| Compound | Space group | System | observed | Theory | Remark | Result |
|---|---|---|---|---|---|---|
| CdZnTe2 | I-42d, No. 122 | - | - | r²SCAN | - | density 5.64 g/cm³; energy above competing phases 4 meV/atom; cohesive energy 2.33 eV/atom |
| BaPtSi3 | I4mm, No. 107 | - | - | r²SCAN | - | volume 19.7 Å³/atom |
| Sc5HfN6 | C2/m | - | - | r²SCAN | - | shear modulus 178 GPa; Young's modulus 422 GPa |
| Pb31CoSe32 | P4/mmm, No. 123 | - | - | r2SCAN+rVV10 | - | volume 28.6 Å³/atom |
| TiTaC | Pnma, No. 62 | - | - | r²SCAN | - | formation energy -0.72 eV/atom |
| AgBi3 | Imm2, No. 44 | (010) face | - | r2SCAN+D4 | - | surface energy 0.36 J/m2 |
| YCr(BO3)2 | R-3 | - | - | HSE | - | calculated least direct gap 5.18 eV |
| Ti3SiN | Cmcm, No. 63 | isolated Y solute atom | - | r²SCAN | - | heat of solution of Y 1.07 eV; heat of solution of Y at saturation 1.79 eV; change of volume by one atom of Y 11.6 Å³ |
| CaGe2O5 | P-1, No. 2 | - | - | a fit to the RPA's screening (on r2SCAN's bands) | - | inverse range of the screening 1.44 Å⁻¹ |
| MgHgSi2As4 | I-4, No. 82 | - | - | the study of doping limits (r2SCAN, against HSE06's band edges) | - | n-type doping limit below the conduction-band bottom 0.10 eV; p-type doping limit above the valence-band top 0.06 eV; lower doping limit 0.06 eV |
| La2Ni2Zn | Immm, No. 71 | - | - | r²SCAN | - | magnetic moment 0.00 μB/atom |
| In8SbAs7 | F-43m, No. 216 | hydrogen interstitial (H_i) | - | the study of a defect in HSE06 (with r2SCAN+rVV10's lattice and size correction) | - | formation energy of interstitial H⁺ at the valence-band top, from H2 gas, by HSE06 1.25 eV |
| BaAuGa | P63/mmc, No. 194 | - | - | LDA | - | bulk modulus 54 GPa |
| Sn(SCN)F | Pnma, No. 62 | sodium interstitial (Na_i) | - | the study of a defect (r2SCAN+rVV10, against HSE06's band edges) | - | defect's formation energy in mid-gap, under the growth that favours it 1.64 eV; interstitial's formation energy in mid-gap, from its element -1.27 eV |
| ZnInGeAs3 | I-42d, No. 122 | (110) face | - | RPBE | relaxed again to a volume 9% larger than its try's | adsorption energy of H by RPBE -0.01 eV |
| Ga32O47Se | C2, No. 5 | - | - | B3LYP | - | magnetic moment 0.00 μB/atom |
| apatite-type Ba5(AsO4)3F | - | - | - | r2SCAN+rVV10 | - | magnetic moment 0.00 μB/atom |
| BaSe2O5 | P21/c, No. 14 | - | - | HSE | - | volume 16.8 Å³/atom |
| PtAl16Ti7O40 | Fmm2, No. 42 | - | - | r²SCAN | - | magnetic moment 0.00 μB/atom |
| Pb23Sn8VTe32 | Cm, No. 8 | - | - | HSE | - | calculated band gap 0.36 eV |
| fresnoite-type Rb2V3O8 | - | - | - | r2SCAN+U | - | swelling on filling with Li 0.5 %; mean voltage on filling with Li 1.64 V; energy above rivals once filled with Li 98 meV per atom; Li atoms taken up per formula unit 2; mean binding energy of Li in the voids 1.64 eV |
| SrCa2In6O12 | P-6 | - | - | HSE | - | magnetic moment 0.00 μB/atom |
| CrNi6Sn | P-6m2 | - | - | r²SCAN | - | magnetic moment 0.09 μB/atom |
| HfTi2Ge | Cmcm, No. 63 | - | - | r2SCAN+rVV10 | - | largest atomic moment 0.61 μB; magnetisation 0.00 T; size of the spin polarisation at Fermi level 0.00 %; lead of parallel spins over the best other order -17 meV per magnetic atom |
| Pb2HfF8 | C2/m, No. 12 | - | - | r²SCAN | - | bulk modulus 47 GPa |
| Mn2Pt5Ga | Pbam | - | - | r²SCAN | - | bulk modulus 206 GPa |
| double perovskite Ca2ScNbO6 | - | - | - | r²SCAN | - | shear modulus 96 GPa; Young's modulus 241 GPa |
| Ni4GaGe | Pmc21 | - | - | r²SCAN | - | formation energy -0.30 eV/atom |
| TlGa7Al24N32 | Cm, No. 8 | - | - | r2SCANh | - | volume 10.7 Å³/atom |
| Bi24V2O41 | P222, No. 16 | - | - | PBE0 | - | calculated band gap with spin-orbit coupling 3.27 eV; density 8.73 g/cm³; energy above competing phases -6 meV/atom |
| LiZn2GaSe4 | I-42m | - | - | HSE | - | calculated least direct gap 2.75 eV |
| perovskite KTaO3 | - | - | formation enthalpy -1408 kJ/mol (perovskite, powder, calorimetry) | r²SCAN | - | formation energy -2.94 eV/atom |